[hybrid DFT (HSE06)] SnZn₃Zr₄O₁₂ [#204]: calculated smallest direct gap = 4.788 eV
[HSE06@PBE] In3GaP4 [Cm]: calculated smallest direct gap = 1.154 eV [lab value: In0.75Ga0.25P (P63mc): band gap 1.6 eV (nanostructure, 10 K, photoluminescence assigned to band-to-band emission)]